- Pd3Si2 [P-6m2]: PBEsol density ρ 8.224 g cm⁻³, ⟨d_NN⟩ 2.479 Å, unit-cell edge length a 3.979 Å, c lattice constant 5.528 Å, average Pd-site bond length (11 nearest neighbors) 2.679 Å
- VTaS5 [C2/m, No. 12]: PBEsol density ρ 3.021 g cm⁻³, ⟨d_NN⟩ 2.239 Å, unit-cell edge length a 12.65 Å, b-axis length 6.212 Å, c lattice constant 12.60 Å, lattice angle β of the conventional cell 119.5 °
- AgPbN [P63mc]: PBE density ρ 9.870 g cm⁻³, ⟨d_NN⟩ 2.421 Å, unit-cell edge length a 3.476 Å, c lattice constant 10.58 Å, average Pb-site bond length (3 nearest neighbors) 2.334 Å
- ThCr2Si2-type Co2LaP2 [I4/mmm, No. 139], spins ferromagnetic: PBEsol density ρ 6.843 g cm⁻³, ⟨d_NN⟩ 2.377 Å
- hcp copper [P63/mmc, No. 194]: PBEsol density ρ 9.291 g cm⁻³, ⟨d_NN⟩ 2.514 Å, unit-cell edge length a 2.514 Å, c lattice constant 4.151 Å, average Cu-site bond length (12 nearest neighbors) 2.523 Å; vs experiment: Cu (fcc, Fm-3m): density = 8.93 g/cm³
- cubic potassium hexafluorosilicate [Fm-3m, No. 225], -0.8% uniaxial strain along [001]: PBE density ρ 2.604 g cm⁻³, ⟨d_NN⟩ 1.990 Å, shortest bond length from Si to its first coordination sphere 1.719 Å, longest Si bond length in the first coordination shell 1.721 Å, mean ε_trans 0.247 %; vs experiment: unstrained K2SiF6 (cubic, Fm-3m): density = 2.665 g/cm³ (290 K)
- greenockite (cadmium sulfide): PBE density ρ 4.594 g cm⁻³, ⟨d_NN⟩ 2.568 Å, unit-cell edge length a 4.200 Å, c lattice constant 6.836 Å, shortest interatomic distance involving Cd 2.568 Å; vs experiment: density = 4.82 g/cm³ (hexagonal, 298 K), a = 4.136, c = 6.713 Å (hexagonal)
- In3GaAs2P2 [R3m]: PBE density ρ 4.887 g cm⁻³, ⟨d_NN⟩ 2.544 Å, unit-cell edge length a 4.216 Å, c lattice constant 41.45 Å, average P-site bond length (4 nearest neighbors) 2.538 Å
- Fe4PbSrO6 [Cmmm, No. 65]: PBE density ρ 5.997 g cm⁻³, ⟨d_NN⟩ 2.043 Å, unit-cell edge length a 3.924 Å, b-axis length 11.57 Å, c lattice constant 7.492 Å, average Fe-site bond length (4 nearest neighbors) 1.942 Å
- HfRuN2 [P-3m1]: PBE density ρ 11.53 g cm⁻³, ⟨d_NN⟩ 2.218 Å, unit-cell edge length a 3.058 Å, c lattice constant 5.468 Å, average Ru-site bond length (6 nearest neighbors) 2.204 Å
- Al5CuCo2 [Pm, No. 6]: PBEsol density ρ 5.066 g cm⁻³, ⟨d_NN⟩ 2.449 Å, unit-cell edge length a 4.341 Å, b-axis length 2.808 Å, c lattice constant 8.728 Å, lattice angle β of the conventional cell 103.0 °
- Lu4O3Se3 [Cm, No. 8]: PBE density ρ 8.223 g cm⁻³, ⟨d_NN⟩ 2.311 Å, unit-cell edge length a 15.58 Å, b-axis length 3.758 Å, c lattice constant 7.264 Å, lattice angle β of the conventional cell 110.7 °
- PbC7 [P-6m2, No. 187]: PBE+D3(BJ) density ρ 4.673 g cm⁻³, ⟨d_NN⟩ 1.719 Å, unit-cell edge length a 2.977 Å, c lattice constant 13.49 Å, average Pb-site bond length (3 nearest neighbors) 1.719 Å
- TiWSi4 [Amm2]: r2SCAN density ρ 6.832 g cm⁻³, ⟨d_NN⟩ 2.546 Å, unit-cell edge length a 3.849 Å, b-axis length 3.372 Å, c lattice constant 12.88 Å, average W-site bond length (10 nearest neighbors) 2.621 Å
- Ge7Sn3 [Imm2, No. 44]: PBEsol density ρ 5.474 g cm⁻³, ⟨d_NN⟩ 2.510 Å, unit-cell edge length a 4.199 Å, b-axis length 21.00 Å, c lattice constant 5.950 Å, average Sn-site bond length (4 nearest neighbors) 2.634 Å
- SrCu2S2 [I4/mmm]: r2SCAN density ρ 5.201 g cm⁻³, ⟨d_NN⟩ 2.540 Å, unit-cell edge length a 3.772 Å, c lattice constant 12.51 Å, average Sr-site bond length (8 nearest neighbors) 3.143 Å
- Ca4As2Se [P-6m2, No. 187]: r2SCAN density ρ 2.494 g cm⁻³, ⟨d_NN⟩ 2.804 Å, unit-cell edge length a 5.018 Å, c lattice constant 11.88 Å, Ca-site bond distance averaged over the first neighbor shell 2.874 Å
- Ga2NAs [P3m1, No. 156]: PBEsol density ρ 5.709 g cm⁻³, ⟨d_NN⟩ 2.114 Å, unit-cell edge length a 3.588 Å, c lattice constant 11.91 Å, average N-site bond length (4 nearest neighbors) 2.084 Å
- AuPtMnCo2Al5 [Pm, No. 6]: PBEsol density ρ 8.938 g cm⁻³, ⟨d_NN⟩ 2.504 Å, unit-cell edge length a 6.517 Å, b-axis length 2.823 Å, c lattice constant 7.110 Å, lattice angle β of the conventional cell 96.38 °
- Cu5FBr4 [I4/mmm], at 3 GPa: r2SCAN density ρ 6.107 g cm⁻³, relative volume change -5.462 %
- ZnMnCdS3 [Imm2, No. 44]: PBEsol (remark: not the ground state) density ρ 4.217 g cm⁻³, ⟨d_NN⟩ 2.383 Å, unit-cell edge length a 3.924 Å, b-axis length 3.929 Å, c lattice constant 16.80 Å, average S-site bond length (4 nearest neighbors) 2.413 Å
- Ge3C [P63mc, No. 186]: PBEsol density ρ 5.580 g cm⁻³, ⟨d_NN⟩ 2.130 Å, unit-cell edge length a 3.593 Å, c lattice constant 12.24 Å, average C-site bond length (4 nearest neighbors) 2.115 Å
- CeRh2As2 [P4/nmm]: PBE density ρ 8.993 g cm⁻³, ⟨d_NN⟩ 2.613 Å, unit-cell edge length a 4.284 Å, c lattice constant 9.975 Å, average Ce-site bond length (16 nearest neighbors) 3.274 Å; vs experiment: a = 4.28, c = 9.862 Å (tetragonal CaBe2Ge2-type, 294 K, powder x-ray diffraction with LaB6 standard)
- Ag2Mg [P63/mmc, No. 194]: PBEsol density ρ 7.092 g cm⁻³, ⟨d_NN⟩ 2.821 Å, unit-cell edge length a 5.461 Å, c lattice constant 8.705 Å, shortest interatomic distance involving Ag 2.664 Å
- CuSnO2 [Pm, No. 6]: PBE+D3(BJ) density ρ 6.327 g cm⁻³, ⟨d_NN⟩ 2.079 Å, unit-cell edge length a 3.838 Å, b-axis length 3.369 Å, c lattice constant 4.361 Å, lattice angle β of the conventional cell 94.22 °
- Hf5SnN6 [C2/m]: PBEsol density ρ 12.64 g cm⁻³, ⟨d_NN⟩ 2.232 Å, unit-cell edge length a 5.615 Å, b-axis length 9.654 Å, c lattice constant 5.621 Å, lattice angle β of the conventional cell 109.2 °
- Ge3Sn [P-4m2, No. 115]: PBEsol density ρ 5.439 g cm⁻³, ⟨d_NN⟩ 2.541 Å, unit-cell edge length a 4.174 Å, c lattice constant 11.80 Å, average Sn-site bond length (4 nearest neighbors) 2.614 Å
- BiTiLaO6 [P312, No. 149]: PBE density ρ 6.179 g cm⁻³, ⟨d_NN⟩ 2.061 Å, unit-cell edge length a 5.409 Å, c lattice constant 5.215 Å, average Bi-site bond length (6 nearest neighbors) 2.130 Å
- Sn2RbAs3O12 [R-3, No. 148]: r2SCAN density ρ 4.628 g cm⁻³, ⟨d_NN⟩ 1.797 Å, unit-cell edge length a 8.600 Å, c lattice constant 24.86 Å, average As-site bond length (4 nearest neighbors) 1.690 Å
- Ti2SnCGe2 [P3m1, No. 156]: rev-vdW-DF2 density ρ 5.437 g cm⁻³, ⟨d_NN⟩ 2.325 Å, unit-cell edge length a 3.137 Å, c lattice constant 13.32 Å, Ti-site bond distance averaged over the first neighbor shell 2.388 Å
- CoHfB [P-62m, No. 189]: PBEsol density ρ 12.00 g cm⁻³, ⟨d_NN⟩ 2.304 Å, unit-cell edge length a 6.010 Å, c lattice constant 3.295 Å, average Co-site bond length (12 nearest neighbors) 2.513 Å
- Hg4CdSeTe4 [R-3m, No. 166]: r2SCAN density ρ 9.133 g cm⁻³, ⟨d_NN⟩ 2.986 Å, unit-cell edge length a 4.246 Å, c lattice constant 52.54 Å, average Hg-site bond length (6 nearest neighbors) 3.013 Å